DFT results

Task: estimate the r²SCAN result for Pb2 Se1 Te1 (001) [P-1, #2] (21.8 Å film).
Answer: calculated smallest direct gap 0.777 eV
In experiments on bulk PbSe0.5Te0.5 (alloy, Fm-3m), the band gap is 0.3 eV (300 K, optical gap).

Task: estimate the GGA-PBEsol result for a neutral Sb-on-In antisite (site 1 of 2) in In2GaSb3 [P3m1] (24-atom cell).
Answer: density of states within about 0.4 eV of the Fermi level 0.173 states/eV per atom

Q: What does PBEsol+D3 give for Al-site Si (SiAl) in Al1 In1 Sb2 [R3m, #160] (under +0.75% of biaxial strain in the (0001) plane ({111} on the underlying cubic axes), 1 in 7) (remark: doubtful: it includes the strain energy of another functional's geometry)?
A: The substitution energy is 1.44 eV.

Q: What does GGA-PBEsol give for Ge1 Pd2 Si1 [Pmn21, #31]?
A: The lattice constant a is 3.474 Å, the lattice constant b is 5.689 Å, the lattice constant c is 6.156 Å, the density is 8.559 g/cm³, the mean distance to the nearest neighbour is 2.462 Å and the shortest distance between two atoms is 2.425 Å.

Task: estimate the BLYP result for Fe1 Sb1 Ti1 (110) [F-43m, #216] (4.2 Å film).
Answer: net moment 0.33 μB per atom

Task: estimate the revPBE result for Fe1 Pt1 [R-3m, #166].
Answer: net moment 1.57 μB per atom
As measured, Fe1 Pt1 (P4/mmm) has a net moment of 1.7 μB/atom.

Task: estimate the GGA-PBEsol result for the (11-20) surface of CoAg [P-6m2] (8.0 Å film).
Answer: net moment 0.84 μB per atom

Q: What does r²SCAN give for Co1 W1 (11-20) [P-6m2, #187] (5.4 Å film)?
A: The net moment is 0.66 μB per atom.

Task: estimate the PET-OMat-S (machine-learned potential) result for B4 Ir1 Mn1 (110) [Pmm2, #25] (9.7 Å film).
Answer: surface energy 1.78 J/m²

Task: estimate the GGA-PBEsol result for θ-Al2O3 (001) (16.4 Å film).
Answer: ionization potential 6.63 eV

Q: What does GGA-PBEsol give for perovskite LaScO3?
A: The volume is 13.1 Å³ per atom.
In experiments on it, the volume is 13.31 Å³/atom (diffraction).

Q: What does HSE give for anti-Ruddlesden–Popper Ca4As2O (100) (11.2 Å film)?
A: The calculated smallest direct gap is 0.339 eV.

Task: estimate the SevenNet-0 (machine-learned potential) result for As4 Br1 Cl3 Mg8 [R-3m, #166].
Answer: elastic constant C11 67.28 GPa, elastic constant C12 51.99 GPa, elastic constant C13 22.17 GPa, elastic constant C33 80.45 GPa, elastic constant C44 -7.47 GPa and highest zone-centre vibration of the computed cell 255.5 cm⁻¹

Task: estimate the GGA-PBEsol result for As3 Ga1 In4 P2 [R3m, #160] (remark: doubtful).
Answer: elastic constant C44 25.87 GPa, Poisson's ratio (Hill average) 0.312, Vickers hardness (empirical estimate) 3.949 GPa, longitudinal speed of sound in a polycrystal 4.287 km/s, transverse speed of sound in a polycrystal 2.241 km/s and elastic Debye temperature 251.9 K

Q: What does MACE-MPA-0 (machine-learned potential) give for Al3 Ga2 In1 P6 [P31m, #157]?
A: The bulk modulus is 86 GPa.

Q: What does GGA-PBE give for Co1 Cu1 Si2 (010) [Pmc21, #26] (11.5 Å film)?
A: The mean distance to the nearest neighbour is 2.316 Å, the distance between the film's outermost nuclei is 10.26 Å and the shortest distance between two atoms is 2.258 Å.

Q: What does HSE give for Se-site Te (TeSe) (site 4 of 4) in Mn1 Se6 Zn5 [Pmm2, #25] (1 in 12)?
A: The calculated widest gap near the Fermi level is 1.610 eV, the calculated gap between filled and empty levels is 1.610 eV, the net spin moment of the cell is 10 μB and the largest spin moment on one atom is 4.456 μB.

Task: estimate the GGA-PBE result for a neutral I vacancy in CsCl-type CsI [Pm-3m] (32-atom cell).
Answer: calculated widest gap near the Fermi level 3.138 eV and calculated gap between filled and empty levels 0.017 eV
As measured, undoped CsI (Pm-3m) has a band gap of 6.2 eV.

Q: What does SevenNet-0 (machine-learned potential) give for the (110) surface of zinc-blende InSb [F-43m] (9.1 Å film)?
A: The surface energy is 0.32 J/m².

Task: estimate the r2SCAN+rVV10 result for Al6 Co1 Ni3 Ru2 (010) [Cmmm, #65] (18.7 Å film).
Answer: surface energy 2.26 J/m²

Task: estimate the GGA-PBEsol result for In3AlN4 [Pm].
Answer: volume 14.0 Å³ per atom

Q: What does GGA-PBEsol give for the (010) surface of TaNbB2 [Amm2] (9.8 Å film)?
A: The work function is 4.15 eV.

Q: What does GGA-PBEsol give for neutral interstitial Cd (Cd(i)) in Cd1 Hg4 S5 [I-4m2, #119] (30-atom cell)?
A: The largest shift of a host atom is 1.890 Å.

Task: estimate the GGA-PBEsol result for K substituting for Ba in tetragonal BaO2 [I4/mmm] (1 in 8).
Answer: calculated widest gap near the Fermi level 2.177 eV and calculated gap between filled and empty levels 0.000 eV